We ran HSE06 on Ba2OTe [P4/nmm] and found that its calculated smallest valence-to-conduction band separation at the same k-point is 2.61 eV. In experiments on Ba2OTe (P4/nmm), the band gap is 2.93 eV (single crystal, optical absorption edge). We ran r²SCAN0 on BeCO3 [R3] and found that its calculated smallest valence-to-conduction band separation at the same k-point is 8.43 eV and its density is 2.03 g/cm3.